Within BEEF-vdW, MgVI$_4$ (space group P2/m, No. 10) is found to have a magnetic moment per atom of 0.50 μB per atom. In the lab, unstrained Nb2O5 (phase not stated) shows an electron mass of 3 m_e (density-of-states). R-Nb$_2$O$_5$ (+1% biaxial strain in the (010) plane) was studied in PBEsol, where its CBM effective mass equals 0.62 m_0. Y$_2$Pt$_3$Pd$_3$ (space group Pmmm, No. 47) (+2% biaxial strain in the (001) plane) was studied in PBEsol, where its atomic volume equals 16.9 A^3/atom. Na$_2$LaReN$_4$ (space group I$\bar{4}$, No. 82) was studied in PET-OMat-S (machine-learned potential), where its lowest Γ-point phonon frequency excluding acoustic modes (imaginary reported as negative) equals 106.6 cm⁻¹. Ti$_5$In$_4$Ga (space group P4/mmm, No. 123) (+3% uniaxial strain along [110]) was studied in r²SCAN-L, where its average DOS within approximately ±0.2 eV of the Fermi level equals 0.806 states/eV per atom. In the lab, unstrained Mg2PN3 (Cmc21) shows an optical gap of 5.0 eV (at an unstated temperature, by diffuse reflectance spectroscopy). Within HSE06, Mg2PN3 (space group Cmc21) (+2.4% uniaxial strain along [010], other dimensions held) is found to have a theoretical E$_g$ of 4.87 eV. Within HSE06, Fr$_2$HfH$_6$ (space group P$\bar{3}$m1, No. 164) is found to have a unit cell dimension a of 6.546 Å, a unit-cell edge length c of 5.134 Å, a D$_{calc}$ of 5.496 g/cc and an avg. NN distance r$_{NN}$ of 2.258 Å. Within HSE06, InAl5NSb5 (space group P3m1) is found to have a theoretical E$_g$ of 0.00 eV. Within r²SCAN+D3(BJ), Hf3TiS4Se4 (space group P-3m1) (+1% biaxial strain in the (0001) plane) is found to have an atomic volume of 23.2 A^3/atom. Within SOGGA, RuTl₂Cl₂Br₄ (space group C2/m) is found to have an atomic volume of 26.4 A^3/atom. RhCu$_4$Ag$_4$ (space group I4/mmm, No. 139) was studied in rev-vdW-DF2 (remark: doubtful: it includes the strain energy of another functional's geometry), where its heat of formation equals 0.14 eV atom⁻¹. Within PBEsol, Mg$_5$BeS$_3$Se$_3$ (space group P3m1, No. 156) is found to have a CBM effective mass of 0.23 m_0. Within TM, AgSnGe$_2$Te$_4$ (space group P2/m, No. 10) is found to have an average DOS within approximately ±0.2 eV of the Fermi level of 0.448 states/eV per atom. Within rVV10, Si$_2$H$_2$Cl$_4$ (space group P2$_1$/c, No. 14) (at 4 GPa) is found to have an atomic volume of 18.3 A^3/atom. RbCo$_3$O$_6$ (space group C2/m, No. 12) (+2% biaxial strain in the (010) plane) was studied in PBEsol, where its unit cell dimension a equals 4.934 Å, its cell parameter along the b axis equals 8.309 Å, its unit-cell edge length c equals 6.889 Å, its D$_{calc}$ equals 4.335 g/cc, its avg. NN distance r$_{NN}$ equals 1.971 Å and its shortest O nearest-neighbour distance equals 1.868 Å. hexagonal SrNiO$_3$ (space group P6$_3$/mmc, No. 194) (-3% uniaxial strain along [1-100]) was studied in r2SCAN, where its theoretical E$_g$ equals 1.62 eV.